Computed values

We ran SevenNet-l3i5 (machine-learned potential) on hexagonal yttrium gallium aluminum oxide Y2GaAlO6 in P-6m2 (remark: without LO-TO splitting) and found that its highest zone-center phonon is 751 cm⁻¹.
When orthorhombic HfZrSiGe in Pmm2 is calculated with PET-OMAD-S (machine-learned potential) (remark: without LO-TO splitting), the highest zone-center phonon is 340 cm⁻¹.
When trigonal cadmium zinc oxide CdZnO2 in P3m1 (biaxially strained by +1.5% in the (0001) plane) is calculated with PET-MAD-S 1.6 (machine-learned potential) (remark: without LO-TO splitting), the highest zone-center phonon is 529 cm⁻¹.
We ran PBE on tetragonal GaBSb2 in P-4m2 (remark: without LO-TO splitting) and found that its highest zone-center phonon is 493 cm⁻¹.
We ran SevenNet-0 (machine-learned potential) on LaLuAl2O6 in I-42m (remark: without LO-TO splitting) and found that its highest zone-center phonon is 739 cm⁻¹.
When hexagonal La2SSe2 in P-6m2 (biaxially strained by +2.4% in the (10-10) plane) is calculated with PBE (remark: without LO-TO splitting), the highest zone-center phonon is 308 cm⁻¹.
We ran PET-OMat-S (machine-learned potential) on Th3Ge2 in P4/mbm (-0.75% biaxial strain in the (001) plane) (remark: without LO-TO splitting) and found that its highest zone-center phonon is 180 cm⁻¹.
As measured, unstrained BP (zinc blende, F-43m) has a highest zone-centre phonon of 794 cm⁻¹ (300 K, Raman scattering). When c-BP (biaxially strained by -3% in the (111) plane) is calculated with PBEsol (remark: without LO-TO splitting), the highest zone-center phonon is 865 cm⁻¹.
When trigonal hafnium titanium sulfide HfTiS4 in P-3m1 ([0001] axis strained uniaxially by -1.2%) is calculated with PBE+D3(BJ) (remark: without LO-TO splitting), the highest zone-center phonon is 360 cm⁻¹.
In the lab, unstrained GaSb (zinc blende, F-43m) shows a highest zone-centre phonon of 225.6 cm⁻¹ (Raman scattering). When tetragonal gallium antimonide GaSb in P4/mmm (with the lattice vectors of AlSb) is calculated with PBEsol (remark: without LO-TO splitting), the highest zone-center phonon is 120 cm⁻¹.
We ran PBEsol on cubic cesium lithium chromium oxide CsLiCrO4 in F-43m (biaxially strained by +3% in the (111) plane) (remark: without LO-TO splitting) and found that its highest zone-center phonon is 939 cm⁻¹.
When cubic Hg4SeTe3 in P-43m (-3.6% strain along [111], no Poisson relaxation) is calculated with SevenNet-0+D3(BJ) (machine-learned potential) (remark: without LO-TO splitting), the highest zone-center phonon is 166 cm⁻¹.
We ran PBEsol on LuCuNCl in P3m1 (remark: without LO-TO splitting) and found that its highest zone-center phonon is 637 cm⁻¹.
We ran PET-MAD-S 1.6 (machine-learned potential) on hexagonal Nb2SeS in P-6m2 (remark: without LO-TO splitting) and found that its highest zone-center phonon is 316 cm⁻¹.
We ran PET-OMAD-S (machine-learned potential) on InGa2SbBi2 in P3m1 (remark: without LO-TO splitting) and found that its highest zone-center phonon is 193 cm⁻¹.
We ran PBE on CsCl-type YZn (remark: without LO-TO splitting) and found that its highest zone-center phonon is 148 cm⁻¹.